Simulation summary

We ran DFT (LDA) on the (110) surface of LaNi2SiGe (I4mm) (8.2 Å film) (remark: doubtful: it includes the strain energy of another functional's geometry) and found that its surface energy per unit area is 1.58 J m-2.
We ran DFT-HSE06 on a (010)-oriented surface of In2Ga3As5 (Cm, monoclinic) (d_slab = 8.2 Å) and found that its theoretical band-gap energy is 1.72 eV. Experimentally, Ga0.6In0.4As (alloy, F-43m) has a band gap of 0.9 eV (polycrystal, direct, n-type, extrapolated to 0 K, optical absorption).
When a neutral N vacancy (site 2 of 2) in BN (P-6m2, hexagonal) (36-atom simulation cell) is calculated with B3LYP, the theoretical maximum bandgap in the neighbourhood of the Fermi energy is 3.350 eV, the theoretical highest occupied to lowest unoccupied eigenvalue gap is 1.230 eV, the total spin moment m_s of the cell is 1 Bohr magnetons and the largest atomic spin magnetic moment is 0.102 Bohr magnetons. Measurements on undoped BN (P-6m2) find an optical gap of 6.04 eV (deep-UV cryogenic micro-photoluminescence of the exciton).
We ran MACE-MPA-0 (machine-learned potential) on a (110)-oriented surface of Ti2RuAl (P4/mmm, tetragonal) (d_slab = 8.8 Å) and found that its surface energy per unit area is 1.73 J m-2.
When a N-on-O substitution (site 2 of 3) in GeSi2O6 (C2, monoclinic) (16.7% N substitution) is calculated with DFT-PBE, the total spin moment m_s of the cell is 1 Bohr magnetons and the largest atomic spin magnetic moment is 0.304 Bohr magnetons.
We ran RPBE on a Fe-on-Zn substitution in MgZnO2 (P3m1, trigonal) (1 out of 9) (remark: doubtful: the moment doesn't fit the electron count, so bands are partly filled on this k-mesh) and found that its total spin moment m_s of the cell is 4.131 Bohr magnetons and its largest atomic spin magnetic moment is 3.655 Bohr magnetons.
We ran DFT-PBE on a (010)-oriented surface of BiSb3S2Te4 (Cm, monoclinic) (d_slab = 4.2 Å) and found that its surface energy per unit area is 0.12 J m-2.
We ran DFT-PBE on a neutral Pd interstitial in Pd (Fm-3m) (27-atom cell) (remark: doubtful) and found that its DOS within ~0.4 eV of E_F is 1.548 states/eV per atom.
When fluorite-type NiSi2 is calculated with DFT (LDA), the DOS within ~0.2 eV of E_F is 0.293 states/eV per atom and the ⟨v_F⟩ is 6.857 10⁵ m/s.
When GaAlAs2 (Cm, monoclinic) is calculated with PET-MAD-S 1.6 (machine-learned potential), the formation energy from the elements is -0.53 eV atom⁻¹.
We ran DFT-r2SCAN on ScNbSe4 (P2/m) (remark: doubtful: it includes the strain energy of another functional's geometry) and found that its formation energy from the elements is -1.26 eV atom⁻¹.
When a (010)-oriented surface of Pb5S4Se (Immm, orthorhombic) (d_slab = 5.9 Å) is calculated with revTPSS, the conduction band minimum below the vacuum level is 2.78 eV.
When a Hf-on-Ta substitution (8-fold site) in Ta2Se (P4/nmm, tetragonal) (1 out of 16) is calculated with MACE-MPA-0 (machine-learned potential) (remark: doubtful: it includes the strain energy of another functional's geometry), the substitution energy is -0.92 eV.
We ran PBE+D4 on a neutral Rb vacancy in RbLaO2 (R-3m, rhombohedral) (28-atom simulation cell) and found that its total spin moment m_s of the cell is 1 Bohr magnetons and its largest atomic spin magnetic moment is 0.105 Bohr magnetons.
We ran PET-OMAD-S+D3(BJ) (machine-learned potential) on the (001) surface of rock-salt YN (Fm-3m) (12.3 Å film) and found that its surface energy per unit area is 1.66 J m-2.
We ran DFT-PBEsol on hexagonal Gd2O3 (P-3m1) and found that its lattice constant a is 3.706 Å, its length of lattice vector c is 5.836 Å, its theoretical density is 8.672 g/cm^3, its mean NN distance is 2.299 Å and its minimum nearest-neighbour distance is 2.229 Å. In experiments on Gd2O3 (cubic D5_3, Ia-3), the density is 7.407 g/cm³.
When a (100)-oriented surface of HfZrO4 (I-4m2, tetragonal) (d_slab = 4.0 Å) is calculated with DFT-PBE, the conduction band minimum below the vacuum level is 2.80 eV.
When a (100)-oriented surface of In5P2As2Sb (Imm2, orthorhombic) (d_slab = 6.6 Å) is calculated with DFT-PBE, the surface energy per unit area is 0.49 J m-2.
When a (001)-oriented surface of cubic Mo4GaS8 (d_slab = 4.8 Å) is calculated with DFT-PBEsol, the DOS within ~0.2 eV of E_F is 0.378 states/eV per atom, the spin polarization ratio near the Fermi energy is 2.07 % and the largest atomic spin magnetic moment is 0.042 Bohr magnetons.
When In2GaTe3 (P-3m1) is calculated with DFT-PBE, the DOS within ~0.4 eV of E_F is 0.418 states/eV per atom.
When SnSi5 (Cm, monoclinic) is calculated with DFT-PBE, the theoretical density is 3.174 g/cm^3, the mean NN distance is 2.401 Å and the mean Sn–neighbor distance (4 nearest neighbors) is 2.594 Å.
We ran DFT-r2SCAN on CdMg2ZnS3Se (Cm, monoclinic) and found that its mean Zn–neighbor distance (4 nearest neighbors) is 2.388 Å and its mean Mg–neighbor distance (4 nearest neighbors) is 2.474 Å.
We ran DFT-PBEsol on a (11-20)-oriented surface of InGaAl2Sb4 (R3m, rhombohedral) (d_slab = 11.0 Å) and found that its surface energy per unit area is 0.54 J m-2.
When a neutral P vacancy (next to 3 Al and 1 Ga) in AlGa3N2P2 (P3m1) (under +2.4% of biaxial strain in the (0001) plane, 32-atom cell, from the pure elements) is calculated with PET-OMAD-S (machine-learned potential), the formation enthalpy is 2.23 eV.
When a (100)-oriented surface of CdZn4Se5 (I-4m2, tetragonal) (d_slab = 8.2 Å) is calculated with DFT-PBE, the theoretical smallest valence-to-conduction band gap at the same k-point is 1.614 eV. When Cd0.2Zn0.8Se (alloy, zincblende, F-43m) is measured, the band gap is 2.37 eV (film, 300 K, spectroscopic ellipsometry).
We ran DFT-PBE on a (010)-oriented surface of Hf2SiSn (P2_1/m, monoclinic) (d_slab = 3.9 Å) and found that its DOS within ~0.2 eV of E_F is 0.840 states/eV per atom.
We ran PET-OMAD-S (machine-learned potential) on the (001) surface of YB12 (Fm-3m) (11.2 Å film) and found that its surface energy per unit area is 3.33 J m-2.
We ran r2SCAN+rVV10 on the (001) surface of Li2Pt3B (P4332) (8.4 Å film) (remark: doubtful: it includes the strain energy of another functional's geometry) and found that its surface energy per unit area is 1.76 J m-2.
When a (11-20)-oriented surface of SnCSi (P3m1, trigonal) (d_slab = 5.5 Å) is calculated with DFT-PBEsol, the work function φ is 4.76 eV.
When a neutral In vacancy (site 1 of 2) in InAl2N3 (P3m1, trigonal) (36-atom simulation cell) is calculated with DFT-PBEsol, the average outward displacement of the defect's nearest neighbors is 0.037 Å and the max. displacement of host atoms is 0.075 Å.
We ran HSE06@PBE on a neutral O vacancy in Ba2ZrSnO6 (Fm-3m, cubic) (40-atom simulation cell) and found that its theoretical maximum bandgap in the neighbourhood of the Fermi energy is 3.621 eV and its theoretical highest occupied to lowest unoccupied eigenvalue gap is 3.621 eV. Experiment gives undoped BaZr0.5Sn0.5O3 (alloy, Pm-3m) a band gap of 4.2 eV (UV-vis diffuse reflectance at room temperature).
We ran DFT (LDA) on RbBiO3 (Pm-3m, cubic) and found that its cell volume per atom is 15.3 Å3/atom.